Simulation summary

With WC, we obtain for TiAg(110) surface [P4/nmm] (thickness t = 6.0 Å) an average DOS within approximately ±0.2 eV of the Fermi level of 1.206 states/eV per atom.
With PBE, we obtain for the (110) surface of BeFeCoSi [F-43m] (7.5 Å film) (remark: doubtful) an average DOS within approximately ±0.2 eV of the Fermi level of 0.790 states/eV per atom.
Calculations on MoRu(11$\bar{2}$0) surface [P$\bar{6}$m2] (thickness t = 4.1 Å) with r2SCAN yield an average DOS within approximately ±0.2 eV of the Fermi level of 1.135 states/eV per atom.
With PBE, we obtain for TaW [Imma] an average DOS within approximately ±0.2 eV of the Fermi level of 0.693 states/eV per atom and an average Fermi velocity of 5.680 10⁵ m/s.
Calculations on TiMo$_3$CN(010) surface [Imm2] (thickness t = 6.4 Å) with PBEsol yield an average DOS within approximately ±0.2 eV of the Fermi level of 0.646 states/eV per atom.
With PBEsol, we obtain for CoPd(11$\bar{2}$0) surface [R$\bar{3}$m] (thickness t = 5.3 Å) an average DOS within approximately ±0.2 eV of the Fermi level of 1.229 states/eV per atom and a maximum local spin moment of 2.067 μB.
With r2SCAN, we obtain for the (10-10) surface of AuCuSb2 [P-3m1] (3.7 Å film) an average DOS within approximately ±0.2 eV of the Fermi level of 0.230 states/eV per atom.
With r2SCAN, we obtain for Ti$_3$Co$_2$NiSi$_3$(110) surface [Amm2] (thickness t = 5.2 Å) an average DOS within approximately ±0.2 eV of the Fermi level of 0.877 states/eV per atom.
With LDA, we obtain for FeB [I4$_1$/amd] an average DOS within approximately ±0.2 eV of the Fermi level of 0.687 states/eV per atom, a spin polarization P close to the Fermi level of -71.25 % and a maximum local spin moment of 1.441 μB. Experiment gives FeB (Pnma) an ordered moment of 1.1 μB (for Fe, 4 K, magnetisation).
With vdW-DF, we obtain for HfTaSSe$_3$ [Cm] an average DOS within approximately ±0.2 eV of the Fermi level of 0.351 states/eV per atom.
Calculations on PdNiGe [P4/nmm] with RPBE yield an average DOS within approximately ±0.2 eV of the Fermi level of 0.180 states/eV per atom.
Calculations on CoPdSi$_2$(100) surface [P2$_1$] (thickness t = 9.2 Å) with PBE yield an average DOS within approximately ±0.2 eV of the Fermi level of 0.438 states/eV per atom.
Calculations on the (10-10) surface of NiAs-type SnCu [P63/mmc] (10.6 Å film) with LDA yield an average DOS within approximately ±0.2 eV of the Fermi level of 0.468 states/eV per atom.
With LDA (VWN), we obtain for a (111) film of Ni3Fe (about 10 Å thick, with Pd for the outermost Ni) an average DOS within approximately ±0.2 eV of the Fermi level of 0.853 states/eV per atom and a maximum local spin moment of 2.957 μB.
With PBEsol, we obtain for Nb$_2$W$_5$(001) surface [C2/m] (thickness t = 10.5 Å) an average DOS within approximately ±0.2 eV of the Fermi level of 0.855 states/eV per atom.
With PBE, we obtain for MnWSi$_2$(010) surface [Amm2] (thickness t = 9.0 Å) (remark: doubtful) an average DOS within approximately ±0.2 eV of the Fermi level of 1.013 states/eV per atom.